First-principles data

| formula | space group | system | theory | calculated band gap [eV] | expt. |
|---|---|---|---|---|---|
| wurtzite BN | - | at 8 GPa | GW (G0W0 from PBE) | 6.71 | BN (hexagonal, P63/mmc) at ambient pressure: band gap 5.9 eV |
| GaH₂O₄Y | Pm | (001) plane strained biaxially by -3% | HSEsol | 4.94 | - |
| Ta3NbO10 | Pm | - | DFT-HSE06 | 3.50 | - |
| In5P4As | Imm2 | - | PBE0 | 1.54 | - |
| hexagonal Ge₂Sb₂Te₅ | - | (0001) plane strained biaxially by -1% | DFT-HSE06 | 0.51 | unstrained Ge2Sb2Te5 (hexagonal, P-3m1): optical gap 0.5 eV |
| AlGaInN₃ | P3m1 | (0001) plane strained biaxially by +1.5% | GW (G0W0 from PBE) | 1.69 | - |
| FePd₃ | P4/mmm | keeping the FeCo₃ lattice | DFT-PBEsol | 0.00 | unstrained FePd3 (Pm-3m): band gap 0 eV (a metal, no gap) |
| t-Se | - | (0001) plane strained biaxially by +1% | r2SCAN+D3(BJ) | 1.14 | unstrained Se (hexagonal selenium, P3121): band gap 1.8 eV (quoted experimental value) |
| HgO₂Pt | P2₁/c | - | DFT-PBEsol | 0.35 | - |
| ordered GaP₀.₅As₀.₅ | C2/m | - | DFT-PBE | 0.42 | GaP0.5As0.5 (alloy, F-43m): band gap 2.05 eV |
| villiaumite (FNa) | - | +3% [001]/[110] shear strain | PBE0@PBE | 8.92 | unstrained FNa (Fm-3m): band gap 11.5 eV |
| tetragonal BaTiO3 | P4mm | - | TPSS | 2.01 | band gap 3.3 eV (perovskite, approximate) |
| CrFe₃O₆ | R3 | +2% (0001) biaxial strain, out-of-plane dimension fixed | DFT-PBEsol | 0.35 | - |
| ordered Si₀.₅Ge₀.₅ | Iba2 | (001) plane strained biaxially by +1.2% | GFN1-xTB (tight binding) | 0.00 | Si0.5Ge0.5 (alloy, amorphous): optical gap 1.45 eV (film, hydrogenated a-Si,Ge:H, about 50 at.% Ge, glow discharge, Tauc plot) |
| O₂Si | Pccn | - | DFT-PBEsol | 5.55 | O2Si (phase not stated): band gap 9.0 eV (indirect) |
| ordered PbS₀.₅Se₀.₅ | Amm2 | - | DFT (LDA) | 0.67 | PbS0.5Se0.5 (alloy, Fm-3m): band gap 0.33 eV (300 K) |